NiGe$_{4}$ (space group P3$_{1}$21) (+1% biaxial strain in the (0001) plane) was studied in SevenNet-0 (machine-learned potential), where its strain energy equals 0.791 meV atom⁻¹ and its average of the two in-plane principal stresses (tension taken as positive) equals 0.726 GPa.
rock-salt HfN (space group Fm-3m) (-1.2% uniaxial strain along [111]) was studied in hybrid DFT (HSE06), where its average volume per atom equals 11 A^3/atom. Measurements on unstrained HfN (Fm-3m) find a volume of 11.53 Å³/atom (diffraction).
Within rigid-ion Morse (force field), hexagonal Gd$_{2}$O$_{3}$ (+0.5% biaxial strain in the (10-10) plane) is found to have a strain energy of -0.126 meV atom⁻¹ and an average of the two in-plane principal stresses (tension taken as positive) of -0.260 GPa.
Xe (space group Im-3m) (at 3 GPa) was studied in HSE06+D3, where its calculated electronic band gap equals 7.6 eV. In the lab, Xe (solid) at ambient pressure shows a band gap of 9.28 eV (Wannier exciton series limit, exciton absorption spectra).
BiNbO$_{4}$ (space group I4$_{1}$/a) (on the lattice of BiVO4) was studied in DFT (PBEsol), where its directional harmonic mean hole mass ⟨1/m$_{h}$*⟩⁻¹ equals 1.374 mₑ.
chalcopyrite CuBS$_{2}$ was studied in DFT (r2SCAN), where its average volume per atom equals 14 A^3/atom.
Within r²SCAN+D3(BJ), C$_{2}$H$_{6}$Hg (space group P2$_{1}$/c) (remark: doubtful) is found to have an effective mass of electrons of 1.19 mₑ.
UCr4C4 (space group I4/m) was studied in hybrid DFT (HSE06), where its density of states within about 0.2 eV of the Fermi energy equals 0.435 states/eV per atom.
Within DFT (PBEsol), Ba$_{2}$NiAg$_{3}$Si$_{2}$ (space group P3m1) (remark: without LO-TO splitting) is found to have a highest phonon wavenumber at q = 0 (without LO–TO splitting) of 288 cm^-1.
ZrCr$_{2}$AlC$_{2}$ (space group P6$_{3}$/mmc) was studied in DFT (r2SCAN), where its elastic modulus C$_{13}$ equals 75.72 GPa, its elastic modulus C$_{33}$ equals 271.0 GPa, its elastic modulus C$_{44}$ equals 96.51 GPa, its max. atomic spin moment m$_{s}$ equals 1.967 μ_B, its Hill-averaged Poisson ratio equals 0.225 and its longitudinal wave velocity of the polycrystalline aggregate equals 7.276 km/s.
Within hybrid DFT (HSE06), ZnAl$_{4}$As$_{4}$S (space group R3m) is found to have an effective mass of electrons of 0.33 mₑ.
C$_{32}$H$_{22}$CuN$_{8}$O$_{4}$S$_{4}$ (space group P1) (at 4 GPa) was studied in PBEsol+DMFT, where its calculated electronic band gap equals 0.0 eV.